Calculated properties

DFT (PBEsol) predicts that C54 titanium digermanide has a cell volume per atom of 15.5 Å3/atom. In experiments on it, the volume is 15.97 Å³/atom (diffraction).